Computed values

Calculations on Pt₃BrCl₅ in C2 with rev-vdW-DF2 yield a density of 6.55 g/cm³ and an energy above competing phases of 66 meV/atom.
With DFT (r2SCAN), we obtain for MnO₂ in I4₁/amd a computed least direct gap of 1.18 eV. Experiment gives MnO2 (β, P42/mnm) a band gap of 0.26 eV.
With DFT (r2SCAN), we obtain for ZrAg in Cmcm a largest atomic moment of 0.19 μB, a magnetisation of 0.09 T, a size of the spin polarisation at Fermi level of 19 % and a lead of parallel spins over the best other order of 9 meV per magnetic atom.
With DFT (PBE), we obtain for TiS₂ in P2₁/m a volume of 17.9 Å³/atom. Experiment gives TiS2 (C2/m) a volume of 39.12 Å³/atom (diffraction).
With a learned potential, which relaxed it where DFT didn't, we obtain for Li3Be2H4F3 in P3 a volume, as a learned potential alone relaxes it of 9.66 Å³ per atom, a formation energy, as a learned potential alone relaxes it of -1.444 eV per atom and an energy above rivals, as a learned potential alone relaxes it of 220 meV per atom.
With DFT (r2SCAN), we obtain for CuFe₅O₈ in F4̄3m a density of 5.29 g/cm³, a cohesive energy of 5.07 eV/atom and a states at Fermi level of 0.115 per eV per atom.
With DFT (r2SCAN), we obtain for YZnPb in P6₃/mmc a density of 8.30 g/cm³, an energy above competing phases of -24 meV/atom, a cohesive energy of 3.35 eV/atom and a states at Fermi level of 0.12 per eV per atom.
With optB86b-vdW, we obtain for SnO in Pca2₁ an energy of formation of -1.39 eV/atom. When SnO (tetragonal, P4/nmm) is measured, the formation enthalpy is -286 kJ/mol.
With HSEsol, we obtain for TlCaBr₃ in Cmcm a computed band gap of 4.43 eV.
With DFT (r2SCAN), we obtain for NbVO₅ in P1̄ a net moment of 0.00 μB/atom.
Calculations on Cs₂Bi₂MnS₅ in Pnma with hybrid DFT (HSE06) yield a computed least direct gap of 2.41 eV.
With DFT (r2SCAN), we obtain for TiV₂O₄ in Cmmm a density of 4.76 g/cm³, an energy above competing phases of 53 meV/atom and a cohesive energy of 6.35 eV/atom.
With DFT (r2SCAN), we obtain for KPbVO4 in P-1 a volume of 16.9 Å³/atom.
Calculations on LiYZr₂O₆ in Pmc2₁ (ion: Li, by: vacancy, directions: 1) with a learned potential (on structures that it relaxed and DFT didn't) yield a migration barrier for Li by vacancies along the easiest path, by a learned potential of 0.85 eV.
With r2SCAN+rVV10, we obtain for Y2Th6C in I4/mmm an energy of formation of -0.02 eV/atom.
Calculations on CaSnS₂ in P4/nmm with r2SCAN+rVV10 yield a density of 3.90 g/cm³, an energy above competing phases of 63 meV/atom and a cohesive energy of 4.40 eV/atom.
Calculations on CoTeI in P3m1 with hybrid DFT (HSE06) yield a computed band gap of 0.87 eV.
With DFT (PBE), we obtain for TaRuP in Pnma a density of 12.22 g/cm³, a cohesive energy of 6.91 eV/atom and a states at Fermi level of 0.23 per eV per atom.
With DFT (r2SCAN), we obtain for Li₂Y₂Co₁₅ in R3̄m a density of 7.34 g/cm³, an energy above competing phases of 23 meV/atom, a cohesive energy of 4.37 eV/atom and a states at Fermi level of 0.67 per eV per atom.
With r2SCAN+rVV10, we obtain for UMn6Sn6 in P6/mmm a net moment of 1.34 μB/atom.
With DFT (PBE), we obtain for ZnIn₂S₄ in Pbam an energy of formation of -0.51 eV/atom.
Calculations on AuSbF8 in P-1 with r2SCAN+D4 yield a lattice energy of 85.9 kJ/mol.
Calculations on KF₃ in R3̄m with r2SCAN+rVV10 yield a bulk modulus of 34 GPa.
Calculations on TiV₂Ni₇ in C2/m with DFT (r2SCAN) yield an energy of formation of -0.27 eV/atom.
With DFT (PBE), we obtain for FeCr₂S₄ in R3̄m a largest atomic moment of 2.86 μB, a magnetisation of 0.19 T, a size of the spin polarisation at Fermi level of 100 % and a lead of parallel spins over the best other order of -122 meV per magnetic atom. Measurements on FeCr2S4 (Fd-3m) find an ordered moment of 3.69 μB (for Fe, at 4 K, by neutron diffraction, on a powder) and a net moment of 0.269 μB/atom (at 4.2 K, by magnetometry, on a single crystal).
Calculations on PdRuO₄ in Cmmm (double counting: following, kelvin: 600) with PBEsol+DMFT at 600 K, paramagnetic yield a paramagnet's gap by DMFT of 0.0 eV, a paramagnet's largest lasting local moment along one axis by DMFT of 1.4 μB and a largest instantaneous local moment along one axis by DMFT of 2.01 μB.
Calculations on WTe2Cl4 in Cm with hybrid DFT (HSE06) yield a computed least direct gap of 1.17 eV.
Calculations on Mn₃TiTe₄ in P3̄m1 with DFT (r2SCAN) yield an energy of formation of -0.60 eV/atom.
With DFT (r2SCAN), we obtain for Ca₂NiCoO₆ in P2₁/c (remark: the magnetic order is undecided) a net moment of 0.00 μB/atom.
With DFT (PBE), we obtain for NbMnGe in P-62m a largest atomic moment of 2.16 μB, a magnetisation of 0.00 T, a size of the spin polarisation at Fermi level of 0.0 % and a lead of parallel spins over the best other order of -127 meV per magnetic atom.
With DFT (PBE), we obtain for La₃PbN in Pm3̄m a volume of 27.1 Å³/atom.
Calculations on CdC₆I₂ in R3̄m with r2SCAN+rVV10 yield a net moment of 0.00 μB/atom.